| Crystal | Symmetry | Case | Method | Remark | Result | expt. |
|---|---|---|---|---|---|---|
| AlGeTe3 | - | freestanding sheet | HSE06 | - | calculated widest gap near the Fermi level 1.949 eV; calculated gap between filled and empty levels 1.949 eV | - |
| rhombohedral Sr2TeBr2 | R-3m | neutral tellurium-on-bromine antisite defect (TeBr), 35-atom supercell | BLYP+D3 | - | calculated widest gap near the Fermi level 2.934 eV; calculated gap between filled and empty levels 0.043 eV | - |
| trigonal Al3InP2As2 | P3m1 | - | HSE06 | - | calculated widest gap near the Fermi level 2.265 eV; calculated gap between filled and empty levels 2.265 eV | - |
| monoclinic ordered Mg0.25Zn0.75O | P21/m | oxygen-site fluorine (FO) (next to 3 Mg and 3 Zn), 1 of 16 replaced | HSE06 | - | calculated widest gap near the Fermi level 2.812 eV; calculated gap between filled and empty levels 0.000 eV | Mg0.25Zn0.75O (alloy, P63mc): band gap 3.83 eV (film, optical absorption) |
| gamma-MoCuO4 | - | copper-site silver (AgCu) (site 2 of 3), 1 of 6 replaced | SOGGA11-X | doubtful | calculated widest gap near the Fermi level 4.057 eV; calculated gap between filled and empty levels 4.057 eV; net spin moment of the cell 2 μB; largest spin moment on one atom 0.812 μB | - |
| monoclinic TiZrMg2N4 | P2/m | nitrogen-site silicon (SiN) (next to 3 Mg, 1 Ti and 2 Zr), 1 of 16 replaced | HSE06 | - | calculated widest gap near the Fermi level 0.513 eV; calculated gap between filled and empty levels 0.000 eV | - |
| Ba3HfTi2O9 | P-3m1 | neutral Ba vacancy (site 2 of 2), 30-atom cell | PBEsol | doubtful: the moment doesn't fit the electron count, so bands are partly filled on this k-mesh | calculated widest gap near the Fermi level 1.930 eV; calculated gap between filled and empty levels 0.000 eV | - |
| Cs3GaF6 | R-3 | S substituting for F, 1 in 24 | HSE06 | - | calculated widest gap near the Fermi level 3.425 eV; calculated gap between filled and empty levels 2.053 eV; net spin moment of the cell 1 μB; largest spin moment on one atom 0.653 μB | - |
| rhombohedral Cu3Na2FrP2 | R-3m | francium-site cesium (CsFr), 1 of 4 replaced | HSE06 | - | calculated widest gap near the Fermi level 1.169 eV; calculated gap between filled and empty levels 1.169 eV | - |
| Cs2AgNbSe4 | Fddd | W substituting for Nb, 1 in 4 | HSE06 | - | calculated widest gap near the Fermi level 1.365 eV; calculated gap between filled and empty levels 1.034 eV; net spin moment of the cell 1 μB; largest spin moment on one atom 0.717 μB | - |
| trigonal NiSrTeO6 | P312 | neutral strontium self-interstitial (Sr(i)), 27-atom supercell | PBEsol | - | calculated widest gap near the Fermi level 0.459 eV; calculated gap between filled and empty levels 0.026 eV | - |
| tetragonal AlAs | P42/mnm | - | vdW-DF2 | - | calculated widest gap near the Fermi level 1.464 eV; calculated gap between filled and empty levels 1.464 eV | AlAs (cubic, F-43m): band gap 2.16 eV (indirect) |
| tetragonal SnInAgTe4 | I-4 | tellurium-site sulfur (STe), 1 of 20 replaced | r2SCAN | - | calculated widest gap near the Fermi level 0.962 eV; calculated gap between filled and empty levels 0.962 eV | - |
| monoclinic HgCd2SeTe2 | Cm | selenium-site chlorine (ClSe), 1 of 6 replaced | HSE06 | - | calculated widest gap near the Fermi level 0.774 eV; calculated gap between filled and empty levels 0.000 eV | - |
| NaCl-type GaN | - | gallium-site lead (PbGa), 1 of 27 replaced | HSE06 | - | calculated widest gap near the Fermi level 1.304 eV; calculated gap between filled and empty levels 0.000 eV | undoped GaN (P63mc): band gap 3.4 eV (bulk) |
| monoclinic GaIn2Se3 | C2/m | neutral gallium-on-indium antisite defect (GaIn) (next to 1 In and 3 Se), 36-atom supercell | HSE03 | - | calculated widest gap near the Fermi level 1.522 eV; calculated gap between filled and empty levels 1.522 eV | - |
| tetragonal TaYBa2O6 | I4/m | yttrium-site calcium (CaY), 1 of 4 replaced | HSE06 | - | calculated widest gap near the Fermi level 4.981 eV; calculated gap between filled and empty levels 0.000 eV; net spin moment of the cell 1 μB; largest spin moment on one atom 0.070 μB | undoped TaYBa2O6 (Fm-3m): band gap 4.6 eV (powder, diffuse reflectance) |
| trigonal Ga5InP3As3 | P3m1 | neutral gallium vacancy (VGa) (site 5 of 5), 36-atom supercell | r2SCAN+D3(BJ) | doubtful | calculated widest gap near the Fermi level 0.500 eV | - |
| hexagonal La2O3 | - | oxygen-site germanium (GeO) (6-fold site), 1 of 18 replaced | HSE06 | doubtful | calculated widest gap near the Fermi level 1.183 eV | undoped La2O3 (P-3m1): band gap 5.34 eV (optical spectra) |
| rhombohedral SnSrNa2I6 | R3 | sodium-site cesium (CsNa) (site 2 of 2), 1 of 6 replaced | HISS | - | calculated widest gap near the Fermi level 3.848 eV; calculated gap between filled and empty levels 3.848 eV | - |
| KNa2YI6 | R3 | neutral Na vacancy (site 1 of 2), 30-atom cell | LDA | doubtful: the moment doesn't fit the electron count, so bands are partly filled on this k-mesh | calculated widest gap near the Fermi level 3.140 eV; calculated gap between filled and empty levels 0.000 eV | - |
| rhombohedral WCoMg2O6 | R3 | - | r2SCAN+rVV10 | - | calculated widest gap near the Fermi level 1.400 eV; calculated gap between filled and empty levels 1.400 eV | - |
| MgPb3Se2Te2 | R3m | - | HISS | - | calculated widest gap near the Fermi level 1.069 eV; calculated gap between filled and empty levels 1.069 eV | - |
| rhombohedral GaRuF6 | R-3 | neutral copper at an interstitial site (Cu(i)), 32-atom supercell | HSE06 | - | calculated widest gap near the Fermi level 0.986 eV; calculated gap between filled and empty levels 0.187 eV; net spin moment of the cell 3 μB; largest spin moment on one atom 0.699 μB | - |